The point defect As_{S} (site 3 of 5) in MgZn7S5Se3 (Cm) (substitution level 1/10) was studied in hybrid DFT (HSE06) (remark: doubtful), where its computed largest E_g near the Fermi energy equals 1.822 eV, its net μ_spin per cell equals 0.500 Bohr magnetons and its maximum atom-resolved spin moment equals 0.144 Bohr magnetons. Within rev-vdW-DF2, a neutral Zn vacancy in Ba2Ag3ZnAl4 (P-4m2) (40-atom cell, from the pure elements) (remark: doubtful: it includes the strain energy of another functional's geometry) is found to have a defect formation energy of 1.1 eV. Hf4SiP (P4/mcc) was studied in rev-vdW-DF2, where its D(E) averaged from about 0.4 eV below to about 0.4 eV above E_F equals 0.404 states/eV per atom. Within DFT (PBEsol), La3Y3P2S4 (Cm) is found to have a cell volume per atom of 23 Å3/atom. The (010) surface of WIrRh (P21/m) (10.8 Å film) was studied in mBEEF, where its computed band gap E_g equals 0.0 eV. The point defect Sc_{In}⁰ (site 1 of 2) in ScIn2AlN4 (P2/m) (32-atom simulation cell, with respect to the elemental phases) was studied in mBEEF (remark: doubtful: it includes the strain energy of another functional's geometry), where its defect formation energy equals -4.7 eV. Bi substituting for Te in a sheet of MoSeTe (1 in 12) was studied in DFT (r2SCAN), where its net μ_spin per cell equals 1 Bohr magnetons and its maximum atom-resolved spin moment equals 0.279 Bohr magnetons. The point defect v_{K}⁰ in CsK2YbP2O8 (P-3m1) (periodic cell with 28 atoms) was studied in DFT (r2SCAN) (remark: 4f levels left out; 4f moments left out), where its net μ_spin per cell equals 3 Bohr magnetons and its maximum atom-resolved spin moment equals 0.461 Bohr magnetons. ZnTe (zinc telluride) (P-1) was studied in bond-order (force field), where its cell volume per atom equals 35 Å3/atom. In the lab, ZnTe (F-43m) shows a volume of 28.22 Å³/atom (diffraction). Within DFT (PBEsol), a (110)-oriented W2IrPt surface (P4/mmm) (9.6 Å thick film) is found to have an E_vac − E_F of 4.9 eV. Sb substituting for Cd in rock-salt CdS (Fm-3m) (25% Sb) was studied in DFT (r2SCAN), where its a-axis length equals 5.530 angstrom, its doped-site bond distance d_avg, averaged over the 6 nearest neighbours equals 2.765 angstrom and its change in average atomic volume equals 4.284 %. The point defect v_{S}⁰ (site 1 of 4) in TaNb2WS8 (Imm2) (24-atom simulation cell, with respect to the elemental phases) was studied in HSE06+D3(BJ) (remark: doubtful: it includes the strain energy of another functional's geometry), where its defect formation energy equals 3.9 eV. Co4Ni3Pd (P-6m2) was studied in EAM (force field), where its Hill shear modulus equals 61.16 GPa, its Hill-averaged Young's modulus equals 164.1 GPa, its elastic stiffness c11 equals 263.6 GPa, its elastic stiffness c12 equals 149.7 GPa, its elastic stiffness c13 equals 109.0 GPa and its elastic stiffness c33 equals 293.4 GPa. The point defect v_{Te}⁰ in a sheet of GeTe (germanium(II) telluride) (periodic cell with 32 atoms) was studied in DFT (r2SCAN), where its thickness between the outermost atoms equals 1.578 angstrom, its mean radial shift ⟨Δr⟩ of the defect's first neighbours (negative if inward) equals -0.658 angstrom and its largest displacement magnitude among host-lattice atoms equals 0.671 angstrom. LaH2I (P-3m1) was studied in DFT (LDA), where its electron effective mass equals 0.87 m_e. Within DFT (r2SCAN), Tl5Te3 (I4/mcm) is found to have an a-axis length of 9.091 angstrom and a lattice constant c of 12.76 angstrom. Experiment gives Tl5Te3 (I4/mcm) a = 8.929, c = 12.62 Å (diffraction). Within DFT (r2SCAN), Te substituting for S (next to 3 Zr) in a sheet of HfZr3S8 (1 in 24) is found to have an a-axis length of 7.380 angstrom, a thickness between the outermost atoms of 3.407 angstrom, a doped-site bond distance d_avg, averaged over the 3 nearest neighbours of 2.922 angstrom and a relative change in area per atom of 0.653 %. The point defect Au_{Ag} in Mg2NiAg (P4/mmm) (substitution level 1/8) was studied in HSE12s, where its D(E) averaged from about 0.4 eV below to about 0.4 eV above E_F equals 0.320 states/eV per atom. The point defect v_{Cd}⁰ (site 3 of 5) in ordered CdS0.2Te0.8 (Cm) (periodic cell with 30 atoms) was studied in HISS, where its computed largest E_g near the Fermi energy equals 1.356 eV and its maximum atom-resolved spin moment equals 0.273 Bohr magnetons. Within DFT (r2SCAN), Cu2InAlTe4 (I-42m) is found to have an a-axis length of 6.132 angstrom, a lattice constant c of 12.26 angstrom, a crystallographic density D_x of 5.616 g cm⁻³, a mean nearest-neighbour (NN) spacing of 2.620 angstrom and a mean Cu–neighbor distance (4 nearest neighbors) of 2.582 angstrom. The point defect Mo_{Al} in Al2O3 (aluminum(III) oxide) (Pbcn) (6.25% Mo substitution) was studied in PBEsol+SOC, where its net μ_spin per cell equals 2.995 Bohr magnetons and its maximum absolute site-resolved orbital moment m_orb equals 0.057 Bohr magnetons. Pd2AuSn (P4/mmm) was studied in DFT (r2SCAN), where its D(E) averaged from about 0.4 eV below to about 0.4 eV above E_F equals 0.473 states/eV per atom. The (10-10) surface of Ca3PdIn3Ge2 (P-62m) (18.9 Å film) was studied in r2SCAN+SOC (remark: doubtful), where its D(E) averaged from about 0.2 eV below to about 0.2 eV above E_F equals 0.406 states/eV per atom. The point defect v_{Ta}⁰ (8-fold site) in Ta8W (I4/mmm) (W-rich environment, 27 atoms per supercell) was studied in DFT (PBEsol), where its defect formation energy equals 3.2 eV. Within hybrid DFT (HSE06), Pt substituting for Ni in Sc3NiAu2 (P4/mmm) (1 in 4) is found to have a substitution energy of -1.9 eV. Cs3KHf4Te8 (R3m) was studied in BEEF-vdW, where its cell volume per atom equals 35 Å3/atom. Within HISS, a (11-20)-oriented MgB surface (R-3m) (4.7 Å thick film) is found to have an E_vac − E_F of 3.9 eV. The (100) surface of Ru4NiSi5 (C2/m) (11.7 Å film) was studied in DFT (r2SCAN), where its E_surf equals 1.5 J/m^2. LuGaO3 (R-3c) was studied in DFT (LDA), where its hole eff. mass (directional harmonic avg.) equals 1.408 m_e. a (100)-oriented TlSe-type In0.5Ga0.5Se surface (4.1 Å thick film) was studied in DFT (PBEsol), where its E_vac − E_CBM equals 5.2 eV. P substituting for O in 2H-CuAlO2 (P63/mmc) (1 in 16) was studied in DFT (PBEsol), where its net μ_spin per cell equals 1.003 Bohr magnetons and its maximum atom-resolved spin moment equals 0.251 Bohr magnetons. The point defect Ge_{i}⁰ in Sn2Si5C6Ge (P1) (28-atom simulation cell, with respect to the elemental phases) was studied in r2SCAN+D3(BJ) (remark: doubtful: it includes the strain energy of another functional's geometry), where its defect formation energy equals 5.7 eV.